Simulation summary

ScPb2NbO6 [Amm2], -4.5% biaxial strain in the (100) plane by GGA-PBE (remark: doubtful) -> hole eff. mass (directional harmonic avg.) 0.718 m_0
VN [P63/mmc], +1.5% biaxial strain in the (0001) plane, other dimensions held by GFN1-xTB (tight binding) -> elastic strain energy 3.424 meV atom⁻¹, average in-plane normal stress (+ tensile, − compressive) 3.578 GPa
La2Pb [P63/mmc] by PET-OMat-S (machine-learned potential) -> softest optical mode frequency at q = 0 (negative if unstable) 50.86 cm^-1
ordered GaP₀.₅As₀.₅ [P3m1] by GGA-PBEsol -> Hill-averaged shear modulus G_H 47.32 GPa, E_VRH 117.8 GPa, stiffness matrix element C11 146.5 GPa, stiffness matrix element C12 48.97 GPa, stiffness matrix element C13 32.36 GPa
C1 N1 Ta1 W1 [R3m] by MACE-MPA-0 (machine-learned potential) -> mean atomic volume 10.7 Å³/atom
ordered HgSe₀.₂₅Te₀.₇₅ [R3m] by Stillinger-Weber (force field) -> softest optical mode frequency at q = 0 (negative if unstable) 26.50 cm^-1
In1 N1 [F-43m] by GGA-PBE -> mean atomic volume 16.0 Å³/atom; vs expt.: In1 N1 (P63mc): volume = 15.39 Å³/atom (diffraction)
ordered Hf₀.₈Zr₀.₂N [R-3m], P = 5 GPa by GGA-PBEsol -> lattice parameter a 3.162 Å, c-axis length 38.90 Å, density 12.94 g/cm³, mean nearest-neighbor separation 2.229 Å, shortest bond length from N to its first coordination sphere 2.210 Å, d_max from N to its first coordination shell 2.276 Å
ordered Ge₀.₁₂₅Si₀.₈₇₅C [P3m1] by AM05 (remark: doubtful: it includes the strain energy of another functional's geometry) -> E_f -0.17 eV atom⁻¹
hexagonal CdTe by revPBE+D3(BJ) -> bulk modulus 45 GPa; vs expt.: CdTe (cubic, F-43m): bulk modulus = 42.4 GPa (298 K)
Cr1 S4 V1 [Cmmm] by PET-OMat-S (machine-learned potential) (remark: without LO-TO splitting) -> top zone-centre optical mode 368 cm^-1
Nb1 Si2 Zr1 [Pmmm], P = 5 GPa by PET-OMAD-S (machine-learned potential) -> mean atomic volume 15.9 Å³/atom
N2 Sn1 Ti1 [R-3m] by GGA-PBE -> density of states N(E) averaged over approximately E_F ± 0.2 eV 0.172 states/eV per atom, ⟨v_F⟩ 2.955 10⁵ m/s
Bi1 In5 Sb4 [R3m], +0.8% biaxial strain parallel to (0001) by GGA-PBEsol -> mean atomic volume 35.7 Å³/atom
ordered Sn₀.₅Si₀.₅O₂ [Cmmm] by PET-OMAD-S (machine-learned potential) -> mean atomic volume 9.9 Å³/atom
Al1 Sb1 [I-4m2] by GGA-PBE -> density of states N(E) averaged over approximately E_F ± 0.2 eV 0.387 states/eV per atom, ⟨v_F⟩ 11.65 10⁵ m/s
Be2Cd2SeTe3 [C2] by HSE -> calculated energy gap 2.43 eV
Ge5SiN8 [I-4] by GGA-PBE (remark: doubtful) -> hole eff. mass (directional harmonic avg.) 1.489 m_0
Ge3 Si2 Sn1 [I-4m2] by revPBE -> mean atomic volume 25.0 Å³/atom
Cd1 O2 Sn1 [P4mm] by PBE+D3(BJ) -> mean atomic volume 16.8 Å³/atom
Ge1 O3 Sn1 [Amm2] by PBE+U -> mean atomic volume 14.3 Å³/atom
C2 Pt1 Si2 Sn1 [Imm2], uniaxial [100] strain of +2% by optB88-vdW (remark: doubtful) -> density of states N(E) averaged over approximately E_F ± 0.2 eV 0.163 states/eV per atom
Mn1 Ni1 O2 [Fd-3m] by PW91 (remark: not the ground state) -> largest on-site spin moment 4.225 μB
Pb6SSe3Te2 [Pm] by mBJ (remark: doubtful) -> hole eff. mass (directional harmonic avg.) 0.140 m_0
rutile TiO₂ [P4₂/mnm] by GGA-PBE -> calculated lowest direct bandgap 1.957 eV; vs expt.: smallest direct gap = 3.2 eV (rutile)
ordered GaP₀.₈₇₅As₀.₁₂₅ [Cm] by r²SCAN -> mean atomic volume 20.5 Å³/atom
Mn2AlSb [P21], -1% uniaxial strain along [001] by MACE-MPA-0 (machine-learned potential) -> mean atomic volume 15.1 Å³/atom
Ca1 Ga2 Ge1 O6 [R-3], P = 3 GPa by GGA-PBEsol -> electron band mass 0.36 m_0
Gd2TiN3 [Immm], +2% biaxial strain in the (100) plane, other dimensions held by GGA-PBEsol -> density of states N(E) averaged over approximately E_F ± 0.2 eV 0.304 states/eV per atom, electron spin polarization in an energy window around E_F -29.24 %, largest on-site spin moment 6.765 μB, elastic strain energy 13.59 meV atom⁻¹, average in-plane normal stress (+ tensile, − compressive) 8.362 GPa
w-AlN, +2% axial strain along [0001] at fixed cross-section by PET-OMat-S (machine-learned potential) (remark: without LO-TO splitting) -> top zone-centre optical mode 686 cm^-1; vs expt.: AlN (F-43m): highest zone-centre phonon = 646 cm⁻¹ (film, infrared spectroscopic ellipsometry)
O3 Pb2 Zn1 [P4mm] by rev-vdW-DF2 -> E_f -1.20 eV atom⁻¹
Al3 Co4 Ti1 [Im-3m] by PET-OMat-S (machine-learned potential) (remark: without LO-TO splitting) -> top zone-centre optical mode 364 cm^-1